According to revTPSS, potassium copper gallium selenide (K2CuGa3Se6) in C2/c, no. 15 has a formation energy of -0.81 eV per atom.
At the LDA level, rock-salt LiH shows a computed band gap of 2.54 eV.
At the HSE level, rock-salt AgBr in Fm-3m shows a computed least direct gap of 3.67 eV. Experiment gives AgBr (phase not stated) a smallest direct gap of 4.44 eV (4.2 K, exciton peak plus binding energy, optical absorption).
According to BEEF-vdW, NaCl-type CaSe has a lattice constant a of 6.002 Å. In experiments on it, a = 5.91 Å (rocksalt).
At the r²SCAN level, neodymium scandium oxide (NdScO3) in Pnma, no. 62 (remark: of the electrons alone, at long wavelengths) shows a refractive index of 2.13 and a birefringence of 0.0552. Measurements on NdScO3 (Pnma) find a refractive index of 2.15 (film, ellipsometry at 400 nm).
At the r²SCAN level, C14 YOs2 in P63/mmc shows a magnetic moment of 0.00 μB per atom.
At the r²SCANh level, magnetoplumbite-type BaFe12O19 shows a computed least direct gap of 2.62 eV.
According to PET-MAD, harmonic, on a structure that the potential relaxed and DFT didn't, wurtzite CdS in P63mc, no. 186 (remark: without LO-TO splitting) has a highest zone-center phonon of 301 cm⁻¹. In the lab, CdS (F-43m) shows a highest zone-centre phonon of 246 cm⁻¹ (film, 4.1 nm, 100 K, in situ resonant Raman).
According to r²SCAN, intermetallic LaIn3 in Pm-3m, no. 221 has a lattice constant a of 4.767 Å. In experiments on it, a = 4.732 Å.
According to optB86b-vdW, sulvanite Cu3NbS4 in P-43m has a lattice constant a of 5.459 Å. When it is measured, a = 5.501 Å (powder XRD).
According to PBE+D3, orthorhombic BeSiN2 has a formation energy of -1.30 eV per atom.
According to GGA-PBEsol, cubic ZrN has a lattice constant a of 4.552 Å. In experiments on it, a = 4.567 Å (NaCl type).